{"compound": "ScAlN2 (scandium aluminum nitride)", "space_group": "No. 156", "method": "PBEsol", "theoretical smallest direct gap [eV]": 3.217}
{"compound": "zincite (zinc monoxide)", "system": "(0001)-plane biaxial strain: +2.25%", "method": "GW (G0W0@PBE)", "theoretical smallest direct gap [eV]": 1.854, "lab value": "unstrained ZnO (adamantine, P63mc): band gap = 3.3 eV (300 K)"}
{"compound": "AlBNP", "space_group": "No. 156", "system": "+0.5% axial strain in the [11-20] direction", "method": "PBEsol", "theoretical smallest direct gap [eV]": 1.221}
{"compound": "SiSn", "space_group": "No. 187", "method": "PW91", "remark": "doubtful: the gap is so narrow that the bands may be crossed or inverted", "theoretical smallest direct gap [eV]": 0.131}
{"compound": "trigonal trimagnesium diantimonide", "method": "WC", "theoretical smallest direct gap [eV]": 1.100}
{"compound": "rock-salt SrSe", "space_group": "Fm-3m", "system": "-2.4% uniaxial strain along [110]", "method": "LDA", "theoretical smallest direct gap [eV]": 2.606, "lab value": "unstrained SrSe (NaCl type, Fm-3m): smallest direct gap = 4.47 eV (single crystal, 2 K, direct gap at X point)"}
{"compound": "GaAl2P2As", "space_group": "No. 156", "method": "PBEsol+D3(BJ)", "theoretical smallest direct gap [eV]": 1.673}
{"compound": "Ge3Si", "space_group": "No. 115", "system": "(001)-plane biaxial strain: -1.5%", "method": "PBE0", "theoretical smallest direct gap [eV]": 1.886}
{"compound": "anatase (titanium(IV) oxide)", "system": "under 7.5 GPa", "method": "HSE06", "theoretical smallest direct gap [eV]": 4.034, "lab value": "TiO2 (anatase, I41/amd) at ambient pressure: smallest direct gap = 3.5 eV"}
{"compound": "Mg3ZnO4 (magnesium zinc oxide)", "space_group": "No. 221", "system": "(001)-plane biaxial strain: -1%", "method": "PBE0@PBE", "theoretical smallest direct gap [eV]": 5.947}
{"compound": "sinoite (disilicon dinitride oxide)", "system": "under 1.5 GPa", "method": "PBE0", "theoretical smallest direct gap [eV]": 7.386}
{"compound": "LiBaAs (lithium barium arsenide)", "space_group": "No. 187", "method": "r²SCAN", "theoretical smallest direct gap [eV]": 0.998}
{"compound": "Al3P2N", "space_group": "Imm2", "method": "TPSS", "theoretical smallest direct gap [eV]": 0.428}
{"compound": "cubic perovskite potassium zinc trifluoride", "system": "under 12 GPa", "method": "PW91", "theoretical smallest direct gap [eV]": 6.400}
{"compound": "AlBNAs", "space_group": "No. 160", "system": "(10-10)-plane biaxial strain: +2.4%", "method": "r²SCAN", "theoretical smallest direct gap [eV]": 0.620}
{"compound": "Ga2AlN3 (gallium aluminum nitride)", "space_group": "No. 156", "system": "(0001)-plane biaxial strain: +3%", "method": "PBE0@PBE", "theoretical smallest direct gap [eV]": 3.811, "lab value": "Ga2AlN3 (alloy, P63mc): band gap = 4.09 eV (film, photoluminescence peak)"}
{"compound": "rubidium silicofluoride", "space_group": "No. 225", "method": "HSE06", "theoretical smallest direct gap [eV]": 9.637}
{"compound": "cuprite (red copper oxide)", "system": "+1% axial strain in the [001] direction", "method": "GW (G0W0@PBEsol)", "theoretical smallest direct gap [eV]": 1.253, "lab value": "unstrained Cu2O (cuprite, Pn-3m): band gap = 2.1 eV"}
{"compound": "NaI", "space_group": "Fm-3m", "method": "LDA", "theoretical smallest direct gap [eV]": 3.618, "lab value": "band gap = 5.9 eV (rock salt, mostly low-temperature values)"}
{"compound": "rutile tin(IV) oxide", "system": "relaxed from the Pnnm structure", "method": "HSE06", "theoretical smallest direct gap [eV]": 2.728, "lab value": "band gap = 3.5 eV (n-type electrode)"}
{"compound": "SiGe", "space_group": "No. 164", "system": "+1.2% axial strain in the [0001] direction", "method": "rSCAN", "theoretical smallest direct gap [eV]": 0.435}
{"compound": "rhombohedral perovskite lanthanum aluminium oxide", "system": "under 4.5 GPa", "method": "PBEsol", "theoretical smallest direct gap [eV]": 3.925, "lab value": "LaAlO3 (perovskite, R-3c) at ambient pressure: band gap = 5.6 eV"}
{"compound": "AlBP2", "space_group": "No. 160", "system": "-0.8% axial strain in the [0001] direction", "method": "PBEsol", "theoretical smallest direct gap [eV]": 1.449}
{"compound": "wurtzite zinc monosulfide", "space_group": "No. 186", "system": "(0001)-plane biaxial strain: +1.5%", "method": "PBE", "theoretical smallest direct gap [eV]": 1.998, "lab value": "unstrained ZnS (2H, P63mc): band gap = 3.91 eV (2 K, gap at Gamma)"}